DFT results

We ran DFT-r2SCAN on Ir2NiCu2Al5 (space group Amm2, orthorhombic) and found that its V/N is 12.9 A^3/atom. We ran DFT-PBEsol on Cs2Ge3Te5 (space group C2/m, monoclinic) and found that its V/N is 37.2 A^3/atom. We ran PET-OMat-S (machine-learned potential) on ScInTiZnN (space group Pmmm) and found that its V/N is 16.7 A^3/atom. We ran r²SCAN+SOC on La2Zn3Al6 (space group P-62m) and found that its V/N is 20.2 A^3/atom. When Sr2ZrPbO6 (space group R3, rhombohedral) is calculated with SevenNet-l3i5 (machine-learned potential), the V/N is 14.9 A^3/atom. When HfSnO4 (space group Cmmm) is calculated with SevenNet-0 (machine-learned potential), the V/N is 12.7 A^3/atom. We ran DFT-r2SCAN on ordered AlP0.5Sb0.5 (space group R-3m, rhombohedral) and found that its V/N is 19.5 A^3/atom. When Cd3Hg9S10Se2 (space group Pm, monoclinic) is calculated with Stillinger-Weber (force field), the V/N is 25.5 A^3/atom. We ran DFT-r2SCAN on BaMgBi2 (space group P4/nmm, tetragonal) and found that its V/N is 34.6 A^3/atom. We ran PET-MAD-S 1.6 (machine-learned potential) on Sr2Pd2Bi3 (space group C2/m, monoclinic) and found that its V/N is 27.7 A^3/atom. When Na2ThF6 (space group P-31m, trigonal) is calculated with r²SCAN+D3(BJ)-ATM+SOC, the V/N is 15.3 A^3/atom. We ran PET-OMat-S (machine-learned potential) on Co2PdPt (space group P-1) and found that its V/N is 13.4 A^3/atom. We ran MACE-MPA-0 (machine-learned potential) on ordered Ta0.5Nb0.5Rh3 (space group P4/mmm, tetragonal) and found that its V/N is 14.9 A^3/atom. We ran r²SCAN+rVV10 on SnReS4 (space group Pmma, orthorhombic) and found that its V/N is 20.3 A^3/atom. When ordered Al0.125Ga0.875B2 (space group P6/mmm, hexagonal) is calculated with DFT-r2SCAN, the V/N is 9.3 A^3/atom. When LiAl4InS4Se4 (space group P-42m) is calculated with PET-OMAD-S (machine-learned potential), the V/N is 22.9 A^3/atom. When BSe (space group Fmm2) is calculated with PET-MAD-S 1.6+D3(BJ) (machine-learned potential), the V/N is 16.0 A^3/atom. When selenium trioxide (space group P6_322, hexagonal) is calculated with DFT-r2SCAN, the V/N is 9.2 A^3/atom. In the lab, SeO3 (P-421c) shows a volume of 15.32 Å³/atom (diffraction). We ran PET-OMat-S+D3(BJ) (machine-learned potential) on ordered In0.75Ga0.25Te0.5Se0.5 (space group Pm, monoclinic) and found that its V/N is 31.0 A^3/atom. We ran DFT-PBEsol on Ca2Pt2Ge (space group Fdd2, orthorhombic) and found that its V/N is 20.9 A^3/atom. We ran DFT-PBEsol on MgZnGeSi2O8 (space group Cm, monoclinic) and found that its V/N is 10.7 A^3/atom. When indium monoxide (space group I4/mmm, tetragonal) is calculated with DFT-HSE06, the V/N is 18.2 A^3/atom. We ran DFT-PBEsol on ScGe2 (space group Cmcm) and found that its V/N is 17.8 A^3/atom. We ran PET-MAD-S 1.6+D3(BJ) (machine-learned potential) on Ba3Al2Ge4 (space group C2/m, monoclinic) and found that its V/N is 26.5 A^3/atom. We ran DFT-r2SCAN on ordered CuSn0.75Si0.25P2 (space group C2, monoclinic) and found that its V/N is 20.1 A^3/atom. When Hf2NiCu3Al2 (space group P3m1, trigonal) is calculated with DFT-PBEsol, the V/N is 14.6 A^3/atom. When YLu5Al2N2 (space group I4/mmm, tetragonal) is calculated with DFT-PBEsol, the V/N is 19.5 A^3/atom. We ran MS-B86bl on Hf2ZrTi3Sn3 (space group Amm2, orthorhombic) and found that its V/N is 20.5 A^3/atom. When Rb2GeClBr3 (space group Immm) is calculated with DFT-PBEsol, the V/N is 33.9 A^3/atom. When Zr4Ti4Cu3Ag (space group I4mm, tetragonal) is calculated with DFT-PBEsol, the V/N is 17.3 A^3/atom. We ran DFT-PBEsol on SrPdAuAs2 (space group P4/nmm, tetragonal) and found that its V/N is 20.3 A^3/atom. We ran PET-OMat-S (machine-learned potential) on Ba4RhAu (space group P4/mmm, tetragonal) and found that its V/N is 40.4 A^3/atom.